First-principles data

formula & symmetry & theory & result & experiment \\
\hline
zinc blende GaP & F-43m & PBEsol & volume 20.6 Å³ per atom & volume = 20.24 Å³/atom (diffraction) \\
orthorhombic PtSi & Pnma & SCAN & density of states within about 0.4 eV of the Fermi level 0.235 states/eV per atom & - \\